DFT (r2SCAN) run on Hf3Ta2Si3C in P6_3/mcm, hexagonal finished: volume = 15.5 Å³ per atom
hybrid DFT (HSE06) run on MgZrI4 in P3m1, trigonal finished: calculated band gap = 1.32 eV
DFT (r2SCAN) run on LuAuSi in P-6m2, hexagonal finished: formation energy = -0.82 eV per atom
DFT (r2SCAN) run on NaSr2GdTe4 in R-3m, rhombohedral finished: magnetic moment = 0.00 μB per atom
DFT (r2SCAN) run on Mn2NiCuAs2 in Pmn2_1, orthorhombic finished: largest atomic moment = 3.93 μB, magnetisation = 0.00 T, size of the spin polarisation at Fermi level = 0.0 %, lead of parallel spins over the best other order = -90 meV per magnetic atom
DFT (PBE) run on Ti6RhTe in Pm-3, cubic finished: density = 6.43 g/cm³, energy above competing phases = 40 meV/atom, cohesive energy = 5.37 eV/atom, states at Fermi level = 1.00 per eV per atom
DFT (r2SCAN) run on K3U4O12 in P4mm, tetragonal finished: volume = 16.4 Å³ per atom
DFT (r2SCAN) run on MgS2 in Pa-3 finished: magnetic moment = 0.00 μB per atom
hybrid DFT (HSE06) run on triclinic FeVO4 finished: largest atomic moment = 4.03 μB, magnetisation = 0.00 T, lead of parallel spins over the best other order = -7 meV per magnetic atom; vs lab value: ordered moment 4.51 μB (for Fe, the largest of three sites, along the ellipse's major axis, at 2 K, by neutron diffraction)
r²SCAN+rVV10 run on Ba2BeGe3 in P6/mmm, hexagonal finished: density = 5.46 g/cm³, energy above competing phases = 19 meV/atom, cohesive energy = 3.97 eV/atom, states at Fermi level = 0.28 per eV per atom
DFT (r2SCAN) run on Li2AlRhS4 in P2/c finished: volume = 15.8 Å³ per atom
r²SCAN+rVV10 run on CsCuFeF6 in P21 finished: volume = 15.1 Å³ per atom
r²SCAN+U run on LaMoO3 in R-3c, rhombohedral finished: magnetic moment = 0.00 μB per atom
a study of an altermagnet's splitting in HSE06 (with r²SCAN's k-mesh correction) run on Mn2VF6 in P42/mnm finished: mean altermagnetic splitting in HSE06 = 0.009 eV
hybrid DFT (HSE06) run on Ni2Fe3F10 in C2/m finished: band gap by HSE06 = 3.10 eV
hybrid DFT (HSE06) run on BeHF in P-4 finished: calculated band gap = 7.41 eV
DFT (PBEsol) run on PaPtTl in F-43m, cubic finished: magnetic moment = 0.00 μB per atom
r²SCAN+rVV10 run on CsTlY2Te4 in P6_3/mmc, hexagonal finished: density = 5.85 g/cm³, energy above competing phases = 1 meV/atom, cohesive energy = 4.19 eV/atom
DFT (PBE) run on CaSnF6 in Fm-3m, cubic finished: formation energy = -3.06 eV per atom
DFT (r2SCAN) run on TlV5S8 in Cm, monoclinic finished: magnetic moment = 0.14 μB per atom
DFT (r2SCAN) run on YbMn2Sb2 in P-3m1 finished: density = 6.83 g/cm³, energy above competing phases = -63 meV/atom, cohesive energy = 3.34 eV/atom, states at Fermi level = 0.13 per eV per atom
DFT (r2SCAN) run on KMoSe2 in P-1, triclinic finished: volume = 25.5 Å³ per atom
DFT (r2SCAN) run on Gd2ONF in P3m1, trigonal finished: volume = 14.5 Å³ per atom
DFT (r2SCAN) run on La11Co5Zn3 in Cm, monoclinic finished: calculated band gap = 0.00 eV